Computed values

According to GGA-PBEsol, KYS2 (space group P-3m1) (remark: doubtful: it relaxed to a cell whose proportions differ from the given one's by over 8%) has a volume per atom of 25.4 A^3/atom. Experiment gives KYS2 (R-3m) a volume of 25.54 Å³/atom (293 K, diffraction). According to AM05, Cu4 Hf1 In2 Ti1 (space group P4/mmm) has a volume per atom of 15.2 A^3/atom. According to r2SCAN+rVV10, Ir1 Ni7 Ta4 (space group C2/m) has a volume per atom of 13.0 A^3/atom. At the SevenNet-l3i5 (machine-learned potential) level, F8 La1 Li5 (space group I4̄m2) shows a volume per atom of 11.4 A^3/atom. At the HSE06 hybrid DFT level, Ga5 Pt1 Sc3 (space group P6̄2m) shows a volume per atom of 17.5 A^3/atom. According to PET-OMat-S (machine-learned potential), Al3 Ru2 (space group P3̄m1) has a volume per atom of 15.7 A^3/atom. According to r2SCAN meta-GGA, Ga2 P1 Sb1 (space group R3m) ([0001] axis strained uniaxially by +1.2%) has a volume per atom of 24.6 A^3/atom. According to vdW-DF2, Al1 As4 B2 Ga1 (space group Amm2) has a volume per atom of 19.8 A^3/atom. According to WC, Cd5 S4 Se2 Zn1 (space group Pmm2) has a volume per atom of 25.1 A^3/atom. At the rVV10 level, Hf2 Se4 Ta1 Te2 (space group P3m1) ([11̄00] axis strained uniaxially by -1%) shows a volume per atom of 26.4 A^3/atom. At the HISS level, Cd3 Hg1 Te6 Zn2 (space group Cm) (+2% biaxial strain parallel to (100)) shows a volume per atom of 33.0 A^3/atom. At the r2SCAN meta-GGA level, Cu2 Si1 Ti1 (space group F4̄3m) shows a volume per atom of 12.9 A^3/atom.